DFT results

1. ordered In₀.₂Ga₀.₈N in I4̄m2: GGA-PBEsol calculated smallest valence-to-conduction band gap at the same k-point 0.987 eV [expt.: In0.2Ga0.8N (alloy, P63mc): band gap 2.66 eV (film, 45 nm, band-edge photoluminescence peak)]